According to PBEsol, Cs2PbSe3 [C2/m] (at a pressure of 3 GPa) has a volume per atom of 33.0 Å³ per atom.
According to SevenNet-l3i5 (machine-learned potential), Y2GaN3 [P3m1] has a volume per atom of 16.3 Å³ per atom.
At the LDA level, ordered In0.5Ga0.5N [P3m1] shows a volume per atom of 13.2 Å³ per atom.
According to PET-OMAD-S (machine-learned potential), W3Ge2Si4 [Cm] (at a pressure of 4 GPa) has a volume per atom of 13.6 Å³ per atom.
At the PBEsol level, NdZn2Si2 [I4/mmm] (at a pressure of 8 GPa) shows a volume per atom of 16.0 Å³ per atom.
According to PBE, Bi2FeAlO6 [R3] (under uniaxial strain of +2% in the [0001] direction) has a volume per atom of 12.5 Å³ per atom.
According to LDA, ordered Sn0.125Si0.875 [I-42m] has a volume per atom of 21.4 Å³ per atom.
Experiment gives Ge (Fd-3m) a volume of 22.64 Å³/atom (298 K, diffraction). At the AM05 level, diamond-cubic germanium [Fd-3m] shows a volume per atom of 23.2 Å³ per atom.
According to PET-OMat-S (machine-learned potential), PtNi3Ge4 [P4/mmm] (at a pressure of 5 GPa) has a volume per atom of 13.4 Å³ per atom.
At the Stillinger-Weber (force field) level, ordered CdS0.5Se0.25Te0.25 [R3m] ((0001) in-plane biaxial strain of -2%) shows a volume per atom of 26.9 Å³ per atom.
According to PBE, ErCo2Cd3 [Cmcm] has a volume per atom of 18.9 Å³ per atom.
In the lab, TaS2 (Fmm2) shows a volume of 35.06 Å³/atom (diffraction). At the PBE+D3(BJ) level, 3R-tantalum disulphide shows a volume per atom of 18.7 Å³ per atom.
At the PBE+D3(BJ) level, ZrMoS4 [P-6m2] (under uniaxial strain of -0.8% in the [0001] direction) shows a volume per atom of 19.2 Å³ per atom.
At the LDA level, L11 PtCu [R-3m] ((0001) in-plane biaxial strain of -1%) shows a volume per atom of 13.0 Å³ per atom.
According to MACE-MPA-0 (machine-learned potential), ordered Hf0.25Ti0.75O2 [Immm] has a volume per atom of 11.2 Å³ per atom.
At the vdW-DF-cx level, titanium orthosilicate (TiSiO4) [Cmmm] ((001) in-plane biaxial strain of +1.5%) shows a volume per atom of 9.4 Å³ per atom.
According to PBEsol, NaAuZnO2 [I4mm] (at a pressure of 7.5 GPa) has a volume per atom of 12.9 Å³ per atom.
At the PBEsol level, Ta2Cr2TiC5 [I4/mmm] shows a volume per atom of 9.9 Å³ per atom.
At the PBE level, Ru3Ni3P4 [Pmm2] (under uniaxial strain of +0.8% in the [001] direction) shows a volume per atom of 13.1 Å³ per atom.
According to MACE-MPA-0 (machine-learned potential), CuPt-ordered GaAs0.5Sb0.5 [R3m] has a volume per atom of 26.8 Å³ per atom.
According to PBEsol, PtInAl [F-43m] (+2.4% biaxial strain in the (001) plane) has a volume per atom of 19.8 Å³ per atom.
When unstrained Pd3Sn (Pm-3m) is measured, the volume is 15.71 Å³/atom (diffraction). At the PBEsol level, Pd3Sn [Pmmn] (+0.8% biaxial strain in the (100) plane) shows a volume per atom of 15.8 Å³ per atom.
According to r2SCAN+rVV10, ordered Si0.125Ge0.875 [P-43m] has a volume per atom of 22.4 Å³ per atom.
According to PBE, ordered TiSi0.75Ge0.25 [P2/m] has a volume per atom of 15.1 Å³ per atom.